Calculated properties

At the DFT (PBEsol) level, CuPt-ordered In2PAs (R3m) shows a mean atomic volume of 26.8 Å³ per atom.
At the SevenNet-l3i5 (machine-learned potential) level, O3 Ti1 V1 (Pm-3m) (at 4 GPa) shows a mean atomic volume of 11.0 Å³ per atom.
According to DFT-LDA, 1T-iridium ditelluride has a mean atomic volume of 23.5 Å³ per atom. Experimentally, IrTe2 (C2) has a volume of 23.77 Å³/atom (100 K, diffraction).
According to DFT (PBEsol), In1 N4 Sc3 (I4/mmm) has a mean atomic volume of 11.6 Å³ per atom.
According to DFT (PBEsol), Cu3 In2 O6 Sc1 (C2/m) (+1.6% biaxial strain in the (001) plane) has a mean atomic volume of 13.7 Å³ per atom.
At the SevenNet-0 (machine-learned potential) level, Ag1 Cu2 Ti1 (F-43m) shows a mean atomic volume of 14.7 Å³ per atom.
At the DFT (PBE) level, F4 Li1 Ni1 (Cmmm) shows a mean atomic volume of 10.8 Å³ per atom.
According to r2SCAN meta-GGA, Nb5 P6 Ta1 (P-6) has a mean atomic volume of 18.0 Å³ per atom.
At the PET-OMat-S (machine-learned potential) level, Cs2RbAsBr6 (Fm-3m) shows a mean atomic volume of 42.1 Å³ per atom.
According to DFT (PBEsol), Al1 Ga5 N6 (P31m) (+3% biaxial strain in the (0001) plane) has a mean atomic volume of 11.7 Å³ per atom.
According to DFT (PBEsol), Hg3 Mg2 Te5 (Imm2) has a mean atomic volume of 34.1 Å³ per atom.
According to PBE+U, HoEu2Rh2Ge3 (Cmcm) has a mean atomic volume of 22.4 Å³ per atom.
According to PET-OMat-S (machine-learned potential), L12 Fe₃Pt (Pm-3m) has a mean atomic volume of 13.1 Å³ per atom. Experiment gives Fe3Pt (Pm-3m) a volume of 12.97 Å³/atom (diffraction).
At the DFT-LDA level, Fe2 Ge1 Ni4 Si1 (P4/mmm) (+2% biaxial strain in the (001) plane) shows a mean atomic volume of 10.7 Å³ per atom.
At the r2SCAN meta-GGA level, bcc elemental lead shows a mean atomic volume of 30.8 Å³ per atom. When Pb (Fm-3m) is measured, the volume is 30.32 Å³/atom (diffraction).
At the PET-OMat-S+D3(BJ) (machine-learned potential) level, Mo3 S6 Se2 W1 (Cm) (at 3 GPa) shows a mean atomic volume of 17.2 Å³ per atom.
At the PET-MAD-S 1.6 (machine-learned potential) level, Ga4AlAs4Sb (Imm2) (-1.2% uniaxial strain along [001]) shows a mean atomic volume of 23.9 Å³ per atom.
At the DFT (PBEsol) level, Ge3 Pd4 Si1 (Pm) shows a mean atomic volume of 15.5 Å³ per atom.
At the DFT (PBE) level, Ga2 N1 P1 (P3m1) shows a mean atomic volume of 16.1 Å³ per atom.
At the DFT (PBE) level, InGa3O6 (Cm) shows a mean atomic volume of 11.9 Å³ per atom.
At the PBE+D3(BJ) level, Mg1 O4 Sn1 Zn2 (C2/m) (at 8 GPa) shows a mean atomic volume of 11.0 Å³ per atom.
According to DFT (PBE), Ge1 Si2 (I-4m2) has a mean atomic volume of 21.4 Å³ per atom.
According to SevenNet-l3i5+D3(BJ) (machine-learned potential), Hf1 N8 Si5 (R-3m) has a mean atomic volume of 9.1 Å³ per atom.
At the r2SCAN meta-GGA level, AlN (Fm-3m) shows a mean atomic volume of 8.2 Å³ per atom. As measured, AlN (P63mc) has a volume of 10.43 Å³/atom (diffraction).